PET-OMat-S+D3(BJ) (machine-learned potential) run on In2PSb (space group P3m1) finished: ΔHf = -0.05 eV atom⁻¹
DFT-r2SCAN run on epsilon-Ti₂N (space group P4₂/mnm) finished: ΔHf = -1.47 eV atom⁻¹ [expt.: formation enthalpy = -397.4 kJ/mol, or -1.373 eV/atom (handbook value quoted as experimental)]
DFT-PBEsol run on Mg3HgZn4S8 (space group R3m) finished: ΔHf = -0.94 eV atom⁻¹
DFT-PBE run on In2Ga2AlSb3As2 (space group Cm) finished: ΔHf = -0.19 eV atom⁻¹
MACE-MPA-0 (machine-learned potential) run on Ge1 Hf1 O8 Si1 Sn1 (space group I4̄) finished: ΔHf = -2.47 eV atom⁻¹
DFT (LDA) run on S2 W1 (space group P6₃/mmc), atomically thin sheet, 1 layer finished: ΔHf = -1.00 eV atom⁻¹
MACE-MPA-0 (machine-learned potential) run on Hf1 O8 Si1 Sn2 (space group P1̄) finished: ΔHf = -2.36 eV atom⁻¹
PET-OMat-S (machine-learned potential) run on C3 Ge3 Pb1 Si4 Sn1 (space group Cm) finished: ΔHf = 0.46 eV atom⁻¹
DFT-r2SCAN run on Ge1 Sn3 (space group P3m1) finished: ΔHf = 0.06 eV atom⁻¹
vdW-DF-cx run on Bi2 Sb2 Se1 Te5 (space group Pm) (remark: doubtful: it includes the strain energy of another functional's geometry) finished: ΔHf = -0.20 eV atom⁻¹
MACE-MPA-0 (machine-learned potential) run on romarchite (SnO) (remark: doubtful: it includes the strain energy of another functional's geometry) finished: ΔHf = -1.40 eV atom⁻¹ [expt.: formation enthalpy = -1.481 eV/atom (298 K)]
DFT-PBE run on AlB2-type VB₂ finished: ΔHf = -0.74 eV atom⁻¹ [expt.: formation enthalpy = -212 kJ/mol, or -0.733 eV per atom (at 298 K, by solute-solvent drop calorimetry)]
DFT-PBE run on O6 Pb1 Sr1 Zr2 (space group P4mm) finished: ΔHf = -2.89 eV atom⁻¹
PBE+D3 run on Ge1 S1 Se1 (space group P3m1) (remark: doubtful: it includes the strain energy of another functional's geometry) finished: ΔHf = -0.20 eV atom⁻¹
TPSS run on Hf2 O8 V1 W1 (space group C222) (remark: doubtful: it includes the strain energy of another functional's geometry) finished: ΔHf = -2.77 eV atom⁻¹
PET-OMat-S (machine-learned potential) run on As3 Bi1 Ca3 P2 Zn6 (space group P31m) finished: ΔHf = -0.58 eV atom⁻¹